DFT results

NbWSe$_{4}$ [P$\bar{6}$m2, #187], under -2.4% of biaxial strain in the (0001) plane by DFT-LDA → density of states within about 0.4 eV of the Fermi level 0.427 states/eV per atom
beta-Ag$_{2}$Te by revPBE (remark: doubtful) → density of states within about 0.4 eV of the Fermi level 0.061 states/eV per atom
CsScCl$_{3}$ [Pm$\bar{3}$m, #221] by DFT (PBE) → density of states within about 0.4 eV of the Fermi level 0.569 states/eV per atom, shear modulus (Hill average) 19.52 GPa, Young's modulus (Hill average) 49.14 GPa, elastic constant C11 67.67 GPa, elastic constant C12 17.05 GPa, elastic constant C44 16.40 GPa
CoNiSi4 [P4/mmm], neutral Ni-on-Si antisite, 24-atom cell by r2SCAN meta-GGA → density of states within about 0.4 eV of the Fermi level 0.344 states/eV per atom
Ag$_{9}$InSnSb [P4mm, #99], neutral point defect V$_{Ag}$ (next to 8 Ag and 4 Sb), 24-atom cell by DFT-LDA → density of states within about 0.4 eV of the Fermi level 0.362 states/eV per atom
WSiC$_{2}$ [R3m, #160], neutral point defect Si$_{C}$ (4-fold site), 28-atom cell by DFT (PBE) → density of states within about 0.4 eV of the Fermi level 0.435 states/eV per atom
GeSi$_{3}$C$_{6}$ [Cm, #8] by r2SCAN meta-GGA → density of states within about 0.4 eV of the Fermi level 0.112 states/eV per atom
CoNi$_{2}$Si$_{6}$ [P$\bar{3}$m1, #164] by DFT (PBE) → density of states within about 0.4 eV of the Fermi level 0.202 states/eV per atom
Ca6BiSiN2 [Fm-3m] by DFT-LDA → density of states within about 0.4 eV of the Fermi level 0.515 states/eV per atom
fcc Ni by DFT (PBEsol) → density of states within about 0.4 eV of the Fermi level 1.498 states/eV per atom, spin polarisation near the Fermi level -67.91 %, largest spin moment on one atom 0.659 μB [experiment: ordered moment 0.62 μB (for Ni, neutron scattering)]
Sn5Ge11 [Pmm2], neutral Sn vacancy (site 2 of 3), 32-atom cell by DFT (PBE) → density of states within about 0.4 eV of the Fermi level 0.246 states/eV per atom
AuSn$_{4}$ [C2/c, #15], point defect As$_{Sn}$, 1 in 24 by DFT (PBEsol) → density of states within about 0.4 eV of the Fermi level 0.419 states/eV per atom
WMoGe$_{2}$Si$_{2}$ [C2/m, #12], neutral point defect W$_{Mo}$, 36-atom cell by DFT (PBEsol) → density of states within about 0.4 eV of the Fermi level 0.186 states/eV per atom
CoCuAl [F$\bar{4}$3m, #216], point defect Ni$_{Co}$, 1 in 8 by DFT (PBEsol) → density of states within about 0.4 eV of the Fermi level 0.979 states/eV per atom
Sn$_{4}$S$_{5}$TeSe$_{2}$ [Cm, #8] by rVV10 → density of states within about 0.4 eV of the Fermi level 0.167 states/eV per atom
1T-TiSe2 [P-3m1] by r2SCAN meta-GGA → density of states within about 0.4 eV of the Fermi level 0.282 states/eV per atom
WNiSi [Amm2, #38], point defect Au$_{Ni}$ (next to 6 Si), 25% Au by DFT (PBEsol) → density of states within about 0.4 eV of the Fermi level 0.619 states/eV per atom
Co3NiSi8 [Cmmm] by DFT (PBEsol) → density of states within about 0.4 eV of the Fermi level 0.255 states/eV per atom
PtCuAl$_{4}$ [I422, #97], point defect Si$_{Al}$, 1 in 16 by DFT (PBEsol) → density of states within about 0.4 eV of the Fermi level 0.348 states/eV per atom
BaTi$_{2}$As$_{2}$O [P4/mmm, #123], point defect P$_{O}$, 1 in 4 by DFT (PBE) → density of states within about 0.4 eV of the Fermi level 0.702 states/eV per atom
PdSe$_{2}$ [Pa$\bar{3}$, #205], point defect Au$_{Pd}$, 1 in 8 by optB88-vdW → density of states within about 0.4 eV of the Fermi level 0.560 states/eV per atom
Si$_{4}$Ge$_{3}$C [P$\bar{4}$3m, #215], point defect Ga$_{Si}$, 1 in 16 by DFT (PBE) (remark: doubtful) → density of states within about 0.4 eV of the Fermi level 0.169 states/eV per atom
η2-AlCu [C2/m, #12], point defect Si$_{Al}$ (next to 5 Al and 6 Cu), 1 in 15 by DFT (PBE) → density of states within about 0.4 eV of the Fermi level 0.222 states/eV per atom
YCI, sheet by DFT (PBEsol) → density of states within about 0.4 eV of the Fermi level 0.259 states/eV per atom
Na2CuTiS4 [P-6m2], Ta substituting for Ti, 1 in 4 by DFT (PBEsol) (remark: doubtful) → density of states within about 0.4 eV of the Fermi level 0.516 states/eV per atom
V$_{3}$As$_{2}$Se$_{3}$ [P$\bar{6}$2m, #189], point defect Te$_{As}$, 1 in 6 by r2SCAN meta-GGA (remark: not the ground state) → density of states within about 0.4 eV of the Fermi level 0.480 states/eV per atom, spin polarisation near the Fermi level 62.22 %, net spin moment of the cell 12.62 μB, largest spin moment on one atom 1.460 μB
Be$_{2}$YNbSi$_{2}$ [P$\bar{3}$m1, #164] by DFT (PBEsol) → density of states within about 0.4 eV of the Fermi level 0.251 states/eV per atom
Si$_{2}$CGe [P6$_{3}$mc, #186], neutral point defect Ge$_{Si}$ (4-fold site), 32-atom cell by DFT (PBE) → density of states within about 0.4 eV of the Fermi level 0.197 states/eV per atom
rock-salt InN [Fm-3m] by PBE+D4 (remark: doubtful) → density of states within about 0.4 eV of the Fermi level 0.044 states/eV per atom
NbWS$_{4}$ [P$\bar{6}$m2, #187] by optB88-vdW → density of states within about 0.4 eV of the Fermi level 0.367 states/eV per atom
Ag [Fm$\bar{3}$m, #225] by DFT (PBEsol) (remark: doubtful) → density of states within about 0.4 eV of the Fermi level 0.299 states/eV per atom
tetragonal BaFe$_{2}$As$_{2}$ by revPBE (remark: doubtful) → density of states within about 0.4 eV of the Fermi level 0.792 states/eV per atom